Simulation summary

Task: estimate the optB88-vdW result for the W₂Mo (001) surface (I4/mmm) (14.2 Å film).
Answer: surface energy 4.1 J/m²

Q: What does HSEsol give for ScBiO₂S (Cmcm)?
A: The calculated E_gap is 2.3 eV.

Task: estimate the DFT-r2SCAN result for a neutral vacant O site (Va_O) (site 4 of 4) in HfSn₂SiO₈ (Cmm2) (24-atom cell, from the pure elements) (remark: doubtful: it includes the strain energy of another functional's geometry).
Answer: ΔEf 4.7 eV

Q: What does r²SCAN0 give for Mo₂SeTe₃ (P3m1)?
A: The calculated max. energy gap near EF is 1.792 eV and the calculated gap between the highest occupied and lowest unoccupied levels is 1.792 eV.

Task: estimate the DFT-PBEsol result for a (110) slab of ScInN₂ (about 9 Å thick ({100} on the underlying cubic axes)) (remark: doubtful: the gap is so narrow that the bands may be crossed or inverted).
Answer: calculated Eg (direct) 0.604 eV

Q: What does optB88-vdW give for a (110) slab of YPtCd (about 8 Å thick, with Zn for the outermost Cd)?
A: The work function Φ is 3.2 eV.

Q: What does optB88-vdW give for a freestanding sheet of 2H-WTe₂ (P6₃/mmc) (2 layers)?
A: The E_vac − E_VBM is 4.7 eV.

Q: What does HSE03 give for Cr on the vanadium site (Cr_V) in WVS₃Se (P3m1) (1 in 4)?
A: The total spin magnetic moment of the cell is 2.977 Bohr magnetons and the largest single-site spin moment (m_max) is 2.226 Bohr magnetons.

Q: What does DFT-r2SCAN give for a neutral Th-on-Pd antisite defect (Th_Pd) in ThPd₄Al₈ (C2/m) (26-atom cell)?
A: The mean outward displacement of first-shell atoms from the defect site is 0.241 Å and the max. displacement of host atoms is 1.009 Å.

Q: What does DFT-PBE give for P on the Ge site (P_Ge) (site 1 of 3) in SnSi₅C₃Ge₃ (P1) (1 in 6)?
A: The density of states within about 0.4 eV of the Fermi energy is 0.168 states/eV per atom.

As measured, SrCd2P2 (P-3m1) has a band gap of 1.29 eV (a direct gap, at 298 K, by photoluminescence, on a powder).
Q: What does PBEsol+D3 give for SrCd₂P₂ (C2/m)?
A: The calculated E_gap is 1.0 eV.

In experiments on SiO2 (amorphous), the ionisation energy is 9.4 eV.
Task: estimate the PBE+D3(BJ) result for the (001) surface of α-cristobalite SiO2 (P41212) (10.6 Å film).
Answer: E_vac − E_VBM 8.1 eV

Task: estimate the DFT-PBEsol result for ZrTiInC (P6̄m2).
Answer: unit-cell parameter a 3.222 Å and lattice parameter c 14.50 Å

Task: estimate the rev-vdW-DF2 result for Sb on the Te site (Sb_Te) in WZrS₂Te₂ (P6̄m2) (1 in 8) (remark: doubtful).
Answer: density of states within about 0.4 eV of the Fermi energy 0.520 states/eV per atom

Task: estimate the DFT-PBEsol result for TaNbCN (R3m).
Answer: formation enthalpy -1.0 eV/atom

Task: estimate the B3LYP result for In4AlGaP3As3 (Cm).
Answer: calculated E_gap 1.4 eV